When 3R-MoSe2 is calculated with r2SCAN, the electronic dielectric permittivity εel (r2SCAN meta-GGA) is 12.96. In experiments on MoSe2 (2H, P63/mmc), the electronic permittivity is 17.1 (in the basal plane, infrared reflectivity). We ran r2SCAN on double perovskite Ba2MgO6W and found that its electronic dielectric permittivity εel (r2SCAN meta-GGA) is 4.22. When BrNO2Rb2 [Pbca] is calculated with r2SCAN, the electronic dielectric permittivity εel (r2SCAN meta-GGA) is 2.27. When Ba3O5Si [I4/mcm] is calculated with r2SCAN, the electronic dielectric permittivity εel (r2SCAN meta-GGA) is 3.55. We ran r2SCAN on zinc tin tantalum oxide (Zn2Sn3Ta2O13) [P-1] and found that its electronic dielectric permittivity εel (r2SCAN meta-GGA) is 4.41. When high-temperature hexagonal Al2BaO4 is calculated with r2SCAN, the electronic dielectric permittivity εel (r2SCAN meta-GGA) is 2.86. When indium aluminum nitride (InAl3N4) [Pmn21] is calculated with r2SCAN, the electronic dielectric permittivity εel (r2SCAN meta-GGA) is 4.81. When Cu12O18Si5Sn [P1] is calculated with r2SCAN, the electronic dielectric permittivity εel (r2SCAN meta-GGA) is 4.11. When barium strontium tungsten oxide (BaSrW2O8) [I-4] is calculated with r2SCAN, the electronic dielectric permittivity εel (r2SCAN meta-GGA) is 3.30. We ran r2SCAN on aluminum tantalum nitride (Al3TaN4) [P63mc] and found that its electronic dielectric permittivity εel (r2SCAN meta-GGA) is 7.75. We ran r2SCAN on AsSeSi [C2] and found that its electronic dielectric permittivity εel (r2SCAN meta-GGA) is 7.23. When CF6O2Te [P-1] is calculated with r2SCAN, the electronic dielectric permittivity εel (r2SCAN meta-GGA) is 1.97. We ran r2SCAN on AlB2InO6 [R32] and found that its electronic dielectric permittivity εel (r2SCAN meta-GGA) is 3.25. We ran r2SCAN on P3SbSn2Zn2 [C2] and found that its electronic dielectric permittivity εel (r2SCAN meta-GGA) is 12.34. We ran r2SCAN on CSi [P-3m1] and found that its electronic dielectric permittivity εel (r2SCAN meta-GGA) is 6.83. In experiments on CSi (3C (beta, cubic zinc blende), F-43m), the electronic permittivity is 6.49 (visible/NIR optical measurements). When F16Nb6OSr2 [I4/m] is calculated with r2SCAN, the electronic dielectric permittivity εel (r2SCAN meta-GGA) is 3.98. When sodium tungsten oxide (Na2W2O7) [Cmce] is calculated with r2SCAN, the electronic dielectric permittivity εel (r2SCAN meta-GGA) is 3.09. We ran r2SCAN on palmierite-type O8Sr3V2 and found that its electronic dielectric permittivity εel (r2SCAN meta-GGA) is 3.59. We ran r2SCAN on CsCl-type FRb and found that its electronic dielectric permittivity εel (r2SCAN meta-GGA) is 2.28. In experiments on FRb (Fm-3m), the electronic permittivity is 1.96. We ran r2SCAN on lithium gallium oxide (LiGaO2) [I41/amd] and found that its electronic dielectric permittivity εel (r2SCAN meta-GGA) is 3.69. When LiGaO2 (Pna21) is measured, the electronic permittivity is 2.99 (along a, spectroscopic ellipsometry). We ran r2SCAN on Li2MgBr4 [Fmmm] and found that its electronic dielectric permittivity εel (r2SCAN meta-GGA) is 3.28. When As2H7Si2 [P-1] is calculated with r2SCAN, the electronic dielectric permittivity εel (r2SCAN meta-GGA) is 3.40. We ran r2SCAN on zinc titanium tungsten oxide (Zn4TiW3O12) [Cm] and found that its electronic dielectric permittivity εel (r2SCAN meta-GGA) is 5.41. We ran r2SCAN on Li6Ag4Cd2In7AsSe4S16 [I-4] and found that its electronic dielectric permittivity εel (r2SCAN meta-GGA) is 6.13. We ran r2SCAN on orthorhombic N4Zr3 and found that its electronic dielectric permittivity εel (r2SCAN meta-GGA) is 11.79. When AlGeTe [P-3m1] is calculated with r2SCAN, the electronic dielectric permittivity εel (r2SCAN meta-GGA) is 8.84. When titanium tantalum oxide (Ti2Ta2O9) [C2/c] is calculated with r2SCAN, the electronic dielectric permittivity εel (r2SCAN meta-GGA) is 5.75. We ran r2SCAN on Zr4O11H6 [C2] and found that its electronic dielectric permittivity εel (r2SCAN meta-GGA) is 3.77. We ran r2SCAN on thallium cadmium oxide (Tl4CdO3) [R-3m] and found that its electronic dielectric permittivity εel (r2SCAN meta-GGA) is 8.89. When Zn20Ge2Si18AsN39 [P1] is calculated with r2SCAN, the electronic dielectric permittivity εel (r2SCAN meta-GGA) is 5.04. We ran r2SCAN on CdZnIn4Se4S4 [P-4] and found that its electronic dielectric permittivity εel (r2SCAN meta-GGA) is 6.16. We ran r2SCAN on cadmium aluminum lead arsenide (CdAl3PbAs5) [P1] and found that its electronic dielectric permittivity εel (r2SCAN meta-GGA) is 12.72.